Simulation summary

Calculations on Ge₂Ni₆P (No. 189) with PBEsol yield a formation energy of -0.5 eV/atom.
Calculations on ordered CuI₀.₇₅Br₀.₂₅ (No. 215) with PBEsol+U yield a mean electronic relative permittivity of 5.555, a long-wavelength refractive index (mean over directions) of 2.357 and a birefringence (extraordinary less ordinary index) of 0.000.
Calculations on ordered Al₀.₅Ga₀.₅Sb₀.₂₅As₀.₇₅ (No. 35) with GFN1-xTB (tight binding) yield a bulk modulus of 60 GPa.
With RPBE, we obtain for a neutral Si vacancy in ZrSiO4 (Imm2) (36-atom cell, from the pure elements) (remark: doubtful: it includes the strain energy of another functional's geometry) a formation energy of 12.6 eV.
Calculations on the (001) surface of stishovite (SiO2) (P42/mnm) (4.0 Å film) with r²SCAN yield a calculated band gap of 2.8 eV. As measured, bulk SiO2 (P42/mnm) has an optical gap of 8.75 eV (single crystal, 290 K, optical absorption threshold).
With PBE, we obtain for Al₂GaN₃ (No. 146) a volume of 11 Å³/atom.
Calculations on the (11-20) surface of InAlSbBi (R3m) (9.2 Å film) with PET-OMat-S (machine-learned potential) yield a surface energy of 0.4 J/m2.
Calculations on BiSbSeTe₂ (No. 160) with revPBE+D3(BJ) yield a formation energy of -0.3 eV/atom.